Computed values

| formula | symmetry | system | observed | functional | remark | result |
|---|---|---|---|---|---|---|
| ZrCl4 (zirconium chloride) | I-42m, no. 121 | - | ZrCl4 (P2/c): volume = 27.82 Å³/atom (diffraction) | rVV10 | - | average volume per atom 30.2 Å³/atom |
| hafnium silicide (HfSi7) | Fm-3m, no. 225 | - | - | rev-vdW-DF2 | - | formation enthalpy 0.28 eV/atom |
| silver indium telluride (AgIn5Te8) | P-42m, no. 111 | - | formation enthalpy = -507.1 kJ/mol (powder, 298 K, solid-state EMF at 420-489 K) | r2SCAN | - | formation enthalpy -0.43 eV/atom |
| intermetallic TiCu3 | Pm-3m, no. 221 | - | - | SevenNet-0 (machine-learned potential) | without LO-TO splitting | highest optical phonon frequency at Γ 237 cm-1 |
| PNO | P32 | - | - | HSE06 | - | calculated E_g 7.17 eV |
| intermetallic CsK2Au3 | P4/mmm, no. 123 | - | - | PBEsol | without LO-TO splitting | highest optical phonon frequency at Γ 144 cm-1 |
| YScInN3 | Imm2 | - | - | r2SCAN | without LO-TO splitting | highest optical phonon frequency at Γ 543 cm-1 |
| Pb3Zn3TeSe5 | Cm, no. 8 | - | - | HSE06 | - | calculated E_g 1.03 eV |
| CsClF6 | R-3 | +1.6% biaxial strain in the (0001) plane | - | r²SCAN+D3(BJ)-ATM | - | min. optical phonon freq. at Γ (imag. as negative) 58.90 cm-1; average electronic part of the relative permittivity 2.403; static refractive index n(0) averaged over directions 1.550; birefringence (n_e − n_o) 0.021 |
| CuHfN2 | P3m1 | - | - | HSE06 | without LO-TO splitting | highest optical phonon frequency at Γ 649 cm-1 |
| hafnium tantalum oxide (Hf3TaO) | Pm-3m, no. 221 | +3% strain applied along the [110] axis | - | r2SCAN | - | average volume per atom 17.7 Å³/atom |
| ZrTiAg | P4/mmm | - | - | HSE06 | - | min. optical phonon freq. at Γ (imag. as negative) 83.62 cm-1 |
| Hf3TaP | Pm-3m | - | - | r2SCAN | - | crystallographic density D_x 11.49 g/cm3; ⟨d_NN⟩ 2.579 Å; a-axis lattice constant 4.763 Å; mean distance between the phosphorus site and the 6 closest atoms 2.381 Å |
| barium lanthanum tantalum oxide (Ba2LaTaO6) | C2/m, no. 12 | - | - | DD-r²SCANH | - | calculated E_g 6.02 eV |
| ordered MgSe0.5Te0.5 | R-3m, no. 166 | under biaxial strain of -1.6% in the (0001) plane | - | WC | - | average volume per atom 23.0 Å³/atom |
| tantalum iridium germanide (TaIrGe) | P-62m, no. 189 | - | - | PBEsol | without LO-TO splitting | highest optical phonon frequency at Γ 282 cm-1 |
| intermetallic LiMoOsAl | F-43m, no. 216 | - | - | PBEsol | - | formation enthalpy -0.27 eV/atom |
| lead tungsten fluoride (PbWF6) | Fm-3m, no. 225 | fixed CaWF6 cell | - | rSCAN | doubtful: the average over energy may be far from the value at the Fermi level itself, and can even change the other way | DOS near E_F (about ±0.2 eV) 1.931 states/eV per atom |
| Mg3GaN3 | P4/mmm | - | - | HSE06 | - | average volume per atom 12.0 Å³/atom |
| platinum telluride (PtTe3) | P4/mmm, no. 123 | - | - | PET-OMAD-S (machine-learned potential) | - | formation enthalpy 0.06 eV/atom |
| Hf4CN3 | Cmmm | - | - | r2SCAN | - | formation enthalpy -1.84 eV/atom |
| Hg7S5SeTe | R3m, no. 160 | - | - | r2SCAN | doubtful | DOS near E_F (about ±0.4 eV) 0.335 states/eV per atom |
| titanium nickel palladium germanide (Ti3NiPd2Ge3) | Amm2, no. 38 | - | - | r²SCAN+SOC | - | DOS near E_F (about ±0.2 eV) 0.492 states/eV per atom |
| AlNbO4 (aluminum orthoniobate) | F-43m, no. 216 | P = 2 GPa | - | r2SCAN | - | min. optical phonon freq. at Γ (imag. as negative) -68.46 cm-1; average electronic part of the relative permittivity 2.224; static refractive index n(0) averaged over directions 1.491; birefringence (n_e − n_o) 0.000 |